When CsLaTe3Zn (Cmcm) is measured, the volume is 37.97 Å³/atom (153 K, diffraction). r²SCAN predicts that CsLaTe3Zn (Cmcm) has a volume of 39.7 Å³ per atom.
When CaLi2O4Si (I-42m) is measured, the volume is 10.33 Å³/atom (diffraction). r²SCAN gives CaLi2O4Si (I-42m) a volume of 10.2 Å³ per atom.
r2SCAN+rVV10 predicts that Sb2Zn (I4122) has a volume of 27.3 Å³ per atom.
r2SCAN+rVV10 gives H14NaO24P8Sc3 (P-1) a volume of 11.1 Å³ per atom.